With r2SCAN meta-GGA, we obtain for IrNiW₂ (Pmm2) a volume per atom of 14.1 A^3/atom.

With DFT (PBEsol), we obtain for BaHHgP (P4/nmm) a volume per atom of 21.0 A^3/atom.

With optB86b-vdW, we obtain for Cu2SnSb (P-6m2) a volume per atom of 19.3 A^3/atom.

With PET-MAD-S 1.6+D3(BJ) (machine-learned potential), we obtain for Cu2In2S3Te (C2) a volume per atom of 22.8 A^3/atom.

With DFT (PBEsol), we obtain for AlLa (Pm3̄m) a volume per atom of 26.4 A^3/atom.

Calculations on MoNb₄TaW₆ (I4/mmm) with optB88-vdW yield a volume per atom of 16.8 A^3/atom.

With SevenNet-0+D3(BJ) (machine-learned potential), we obtain for Ga2TeS4 (C2/m) a volume per atom of 22.8 A^3/atom.

Calculations on ZnBi2Te (R3m) with SCAN+rVV10 yield a volume per atom of 33.0 A^3/atom.

Calculations on BiO₆SbZn₂ (R3̄) with DFT (PBEsol) yield a volume per atom of 13.2 A^3/atom.

Calculations on orthorhombic CsPbBr3 (Pnma) (-0.8% uniaxial strain along [001]) with vdW-DF3-opt2 yield a volume per atom of 36.8 A^3/atom. Experiment gives unstrained CsPbBr3 (Pnma) a volume of 39.66 Å³/atom (293 K, diffraction).

Calculations on AlBP₂ (R3m) with DFT (PBEsol) yield a volume per atom of 15.8 A^3/atom.

Calculations on Al3Co4Si4 (I-43m) with MS2 yield a volume per atom of 13.8 A^3/atom.

Calculations on Cu₄Rh (I4/m) with optB88-vdW yield a volume per atom of 12.4 A^3/atom.

Calculations on Al₃NiTa₂ (P6₃/mmc) (at p = 20 GPa) with SOGGA yield a volume per atom of 13.2 A^3/atom.

Calculations on Se₃TeY₂ (P4̄m2) with HSE06 hybrid DFT yield a volume per atom of 24.3 A^3/atom.

With r2SCAN meta-GGA, we obtain for CdIr₂Sn₂ (P3̄m1) ((0001) in-plane biaxial strain of +1%) a volume per atom of 19.6 A^3/atom.